{"compound": "monoclinic In₂Sc₃N₅", "space_group": "C2/m", "system": "-1.5% uniaxial strain along [001]", "method": "PET-OMat-S+D3(BJ) (machine-learned potential)", "elastic strain energy [meV/atom]": 2.591, "longitudinal stress in uniaxial tension (+) or compression (−) [GPa]": -4.754}
{"compound": "orthorhombic MoW₃Se₈", "space_group": "Pmm2", "system": "+1.5% uniaxial strain along [010]", "method": "HSE06@PBE", "calculated band gap Eg [eV]": 1.32}
{"compound": "tetragonal ZrHfN₂", "space_group": "P4/mmm", "method": "optB88-vdW", "remark": "without LO-TO splitting", "ω_max(Γ) [1/cm]": 508}
{"compound": "rhombohedral CdMgTe₂", "space_group": "R3m", "system": "+0.75% biaxial strain in the (0001) plane", "method": "DFT (PBEsol)", "remark": "doubtful", "total (electronic + ionic) dielectric constant": 9.7}
{"compound": "tetragonal perovskite TiBaO₃", "method": "DFT (PBEsol)", "remark": "doubtful", "hole effective mass mh* harmonically averaged over directions [m_0]": 1.223}
{"compound": "orthorhombic ZnCd₃S₄", "space_group": "Cmmm", "method": "HSE06@PBE", "calculated band gap Eg [eV]": 1.09}
{"compound": "B1 AgBr", "method": "DFT (PBE)", "volume per atom [Å3/atom]": 24.9, "lab value": "volume = 24.07 Å³/atom (diffraction)"}
{"compound": "monoclinic AlGa₂PAs₂", "space_group": "Cm", "system": "-1% biaxial strain in the (001) plane", "method": "DFT (PBE)", "hole effective mass mh* harmonically averaged over directions [m_0]": 0.191}
{"compound": "Janus SnSSe", "system": "+1.5% biaxial strain in the (0001) plane", "method": "PBE+D3(BJ)", "εzz (z normal to the (0001) plane) [%]": -1.623}
{"compound": "YNi3", "space_group": "Pm-3m", "method": "DFT (PBEsol)", "ρ_calc [g/cm3]": 8.058, "average distance from each atom to its closest neighbor [Å]": 2.683, "lattice parameter a [Å]": 3.794, "mean bond length between the Ni site and its 12 nearest neighbours [Å]": 2.683}
{"compound": "rhombohedral In₂ScYN₄", "space_group": "R3̄m", "system": "-1.5% uniaxial strain along [11-20]", "method": "DFT (PBEsol)", "elastic strain energy [meV/atom]": 2.606, "longitudinal stress in uniaxial tension (+) or compression (−) [GPa]": -4.478}
{"compound": "tetragonal BeS", "space_group": "P4₂/mnm", "method": "DFT (r2SCAN)", "volume per atom [Å3/atom]": 15.1}
{"compound": "monoclinic Nb₂TaRb₃O₉", "space_group": "Cm", "method": "DFT (PBEsol)", "remark": "doubtful", "hole effective mass mh* harmonically averaged over directions [m_0]": 1.746}
{"compound": "hexagonal SnGaMn₆", "space_group": "P6̄m2", "system": "spins alternating (0001) planes", "method": "DFT (PBEsol)", "ρ_calc [g/cm3]": 8.562, "average distance from each atom to its closest neighbor [Å]": 2.520}
{"compound": "Ti2SiGe", "space_group": "C2/m", "system": "+1.2% biaxial strain in the (001) plane", "method": "PET-MAD-S 1.6 (machine-learned potential)", "softest optical mode frequency at q = 0 (negative if unstable) [1/cm]": 82.20}
{"compound": "hexagonal Al₃Ti₂C₄", "space_group": "P6₃/mmc", "method": "DFT (r2SCAN)", "density of states within about 0.4 eV of the Fermi energy [states/eV per atom]": 0.154}
{"compound": "BiRuO3", "space_group": "P4mm", "system": "at 20 GPa", "method": "DFT-LDA", "calculated band gap Eg [eV]": 0.00}
{"compound": "zinc-blende CdTe", "space_group": "F-43m", "method": "hybrid DFT (HSE06)", "calculated band gap Eg [eV]": 1.37, "lab value": "band gap = 1.56 eV (zincblende, 300 K)"}
{"compound": "orthorhombic tridymite (SiO₂)", "space_group": "C222₁", "system": "+1% biaxial strain in the (001) plane", "method": "PET-OMAD-S (machine-learned potential)", "softest optical mode frequency at q = 0 (negative if unstable) [1/cm]": 42.95}
{"compound": "orthorhombic InCa₂Sb", "space_group": "Amm2", "method": "DFT-LDA", "softest optical mode frequency at q = 0 (negative if unstable) [1/cm]": 45.06}
{"compound": "CuZnSn2O6", "space_group": "R3", "method": "MACE-MPA-0 (machine-learned potential)", "volume per atom [Å3/atom]": 11.6}
{"compound": "monoclinic Ga₄Te₂SeS", "space_group": "Cm", "method": "DFT (PBEsol)", "ρ_calc [g/cm3]": 5.601, "average distance from each atom to its closest neighbor [Å]": 2.542, "lattice parameter a [Å]": 10.96, "cell length b [Å]": 6.306, "cell length c [Å]": 7.710, "β (conventional cell) [degrees]": 134.1}
{"compound": "tetragonal Cu₂LaSi₂", "space_group": "I4/mmm", "method": "DFT (PBEsol)", "calculated band gap Eg [eV]": 0.00, "lab value": "band gap = 0 eV (ThCr2Si2 type, a metal, no gap)"}
{"compound": "layered hexagonal ScN", "method": "DFT (r2SCAN)", "remark": "without LO-TO splitting", "ω_max(Γ) [1/cm]": 521, "lab value": "ScN (Fm-3m): highest zone-centre phonon = 340.7 cm⁻¹ (film, spectroscopic ellipsometry)"}
{"compound": "trigonal Al₂FeF₉", "space_group": "P3̄m1", "method": "PBE+U", "volume per atom [Å3/atom]": 12.9}
{"compound": "trigonal SiGe", "space_group": "P3m1", "method": "DFT (PBEsol)", "calculated minimum direct band gap [eV]": 0.630}
{"compound": "rhombohedral GaLiS₂", "space_group": "R3m", "method": "PBE+D3(BJ)", "calculated minimum direct band gap [eV]": 0.825, "lab value": "GaLiS2 (Pna21): optical gap = 4.02 eV (at 80 K, from a Tauc plot of absorption, on a single crystal)"}
{"compound": "L10 ZnPd", "space_group": "P4/mmm", "system": "+0.8% uniaxial strain along [001]", "method": "DFT (PBE)", "density of states within about 0.2 eV of the Fermi energy [states/eV per atom]": 0.215, "average band velocity magnitude at EF [10⁵ m/s]": 11.65}
{"compound": "Pt4Bi7Sb", "space_group": "R3", "system": "-1.6% biaxial strain in the (0001) plane", "method": "PET-OMat-S (machine-learned potential)", "volume per atom [Å3/atom]": 25.9}
{"compound": "GaAlBN3", "space_group": "P3m1", "method": "DFT (PBE)", "lattice parameter a [Å]": 2.993, "cell length c [Å]": 14.67, "ρ_calc [g/cm3]": 4.365, "average distance from each atom to its closest neighbor [Å]": 1.742, "shortest N–neighbor distance in the first coordination shell [Å]": 1.515, "maximum first-shell bond length around nitrogen [Å]": 1.961}
{"compound": "trigonal MnZnSeS", "space_group": "P3m1", "system": "-1.6% biaxial strain in the (0001) plane", "method": "DFT (PBE)", "lattice parameter a [Å]": 3.946, "cell length c [Å]": 26.70, "ρ_calc [g/cm3]": 4.269, "average distance from each atom to its closest neighbor [Å]": 2.427, "shortest Zn–neighbor distance in the first coordination shell [Å]": 2.361, "maximum first-shell bond length around zinc [Å]": 2.470}
{"compound": "VOBr", "system": "atomically thin sheet, +4% uniaxial strain along a shortest lattice vector", "method": "DFT (PBEsol)", "density of states within about 0.2 eV of the Fermi energy [states/eV per atom]": 0.737, "spin polarisation of the electronic states near the Fermi level [%]": 100, "highest spin moment of any atom [Bohr magnetons]": 1.844}